Simulation summary

HSE06@PBE predicts that Zn2CaAs2 in P-3m1, #164 (under 4 GPa) has a calculated band gap of 1.31 eV.
TPSS predicts that CuAu-ordered AlGaN2 has a calculated band gap of 2.71 eV.
GW (G₀W₀@PBE) gives sphalerite-type cadmium selenide (under 2 GPa) a calculated band gap of 1.38 eV. Experimentally, CdSe (zincblende, F-43m) at ambient pressure has a band gap of 1.7 eV (300 K).
GFN1-xTB (tight binding) predicts that GeSiC2 in P-4m2, #115 has a calculated band gap of 2.22 eV.
PW91 gives HgZnSe2 in P3m1 a calculated band gap of 0.00 eV.
DFT-PBEsol predicts that SbAl in Pmmn, #59 has a calculated band gap of 0.00 eV. Experiment gives SbAl (phase not stated) a band gap of 1.6 eV (indirect, conduction minimum near X).
DFT-PBE predicts that B2 YMg in Pm-3m, #221 (uniaxially strained by +0.8% along [110]) has a calculated band gap of 0.00 eV.
DFT (LDA) gives InGa2N3 in I-4m2, #119 a calculated band gap of 0.81 eV.
PBE0 gives B1 barium sulfide (biaxially strained by -1.5% in the (111) plane) a calculated band gap of 3.89 eV. In experiments on unstrained BaS (NaCl structure, Fm-3m), the band gap is 3.81 eV (2 K, indirect, X-Gamma).
HSE06@PBE predicts that rock-salt NaF in Fm-3m has a calculated band gap of 8.51 eV. In experiments on it, the band gap is 11.6 eV (NaCl structure).
GW (G₀W₀@PBE) gives sodium chloride a calculated band gap of 8.12 eV. Measurements on it find an optical gap of 7.9 eV (lowest absorption peak).
DFT-r2SCAN gives B1 magnesium sulfide (uniaxial strain ∥ [110]: +3%, transverse dimensions constant) a calculated band gap of 3.14 eV.
DFT (LDA) predicts that GeSi5 in I-4m2, #119 has a calculated band gap of 0.49 eV.
GW (G₀W₀@PBE) predicts that AlBP2 in P-4m2, #115 (biaxially strained by -2.25% in the (110) plane) (remark: doubtful: the step to a band edge, which was taken from another method's bands, may not hold here) has a calculated band gap of 1.13 eV.
DFT-r2SCAN predicts that Ta2NbCN2 in P-6m2, #187 (keeping the NbW2CN2 lattice) has a calculated band gap of 0.00 eV.
WC gives CsAu in Pm-3m (+2.4% biaxial strain in the (110) plane) a calculated band gap of 0.67 eV. In experiments on unstrained CsAu (Pm-3m), the optical gap is 2.6 eV (optical absorption).
GW (G₀W₀@PBE) predicts that cadmium telluride has a calculated band gap of 1.45 eV. Measurements on CdTe (F-43m) find a band gap of 1.56 eV (bulk).
optB86b-vdW gives CrB-type calcium monosilicide a calculated band gap of 0.00 eV.
DFT-PBEsol gives gold (under 12 GPa) a calculated band gap of 0.00 eV. Experimentally, Au (Fm-3m) at ambient pressure has a band gap of 0 eV (a metal, no gap).
HSEsol gives hexagonal lithium peroxide in P63/mmc, #194 (under 4.5 GPa) a calculated band gap of 4.44 eV. In the lab, LiO (P63/mmc) at ambient pressure shows an optical gap of 3.0 eV (powder, 295 K, UV/Vis diffuse reflectance).
DFT-HSE06 predicts that potassium chloride has a calculated band gap of 6.60 eV. Experimentally, it has a band gap of 8.7 eV (single crystal, direct).
DFT-PBEsol predicts that cubic sodium sulfide (biaxially strained by -2% in the (001) plane) has a calculated band gap of 2.50 eV.
PBE0@PBE predicts that ZnMgO2 in P-4m2, #115 has a calculated band gap of 4.48 eV. Experimentally, Mg0.5Zn0.5O (alloy) has a band gap of 4.5 eV (film).
DFT-r2SCAN gives CuAl3 in Pm-3m, #221 a calculated band gap of 0.00 eV.